[DFT (r2SCAN)] Al2S3 (R-3c): volume = 17.2 Å³/atom
[DFT (r2SCAN)] Fe3Ge (Pm-3m): volume = 12.3 Å³/atom; vs observed: Fe3Ge (P63/mmc): volume 12.21 Å³/atom (diffraction)
[r2SCAN+rVV10] Rb2K4Zn2O5 (P4_2/mnm): volume = 20.1 Å³/atom
[r2SCAN+rVV10] layered LiNbO2: volume = 9.4 Å³/atom; vs observed: volume 9.66 Å³/atom (diffraction)
[DFT (PBEsol)] Sr2Co4GaSi3 (P4mm): volume = 16.2 Å³/atom
[hybrid DFT (HSE06)] orthorhombic BeSiN2: volume = 8.3 Å³/atom; vs observed: volume 8.36 Å³/atom (diffraction)
[DFT (r2SCAN)] OsSbTe (P21/c): volume = 22.5 Å³/atom
[DFT (r2SCAN)] K4Al3Si3O12Cl sodalite: volume = 17.4 Å³/atom
[DFT (r2SCAN)] NaMgRhH6 (F-43m): volume = 8.7 Å³/atom
[DFT (r2SCAN)] Mg3IrO6 (R-3): volume = 10.8 Å³/atom
[DFT (r2SCAN)] YPt3Ge (P4mm): volume = 18.6 Å³/atom
[r2SCAN+rVV10] AgZn2AlTe4 (I-42m): volume = 29.2 Å³/atom
[r2SCAN+U] KFeO2 (Immm): volume = 16.6 Å³/atom; vs observed: KFeO2 (Pbca): volume 15.55 Å³/atom (diffraction)
[DFT (r2SCAN)] FeNiPt2 (P4/mmm): volume = 13.5 Å³/atom
[DFT (r2SCAN)] ThPS (P4/nmm): volume = 21.6 Å³/atom
[DFT (r2SCAN)] Na5GaF8 (Cmmm): volume = 13.8 Å³/atom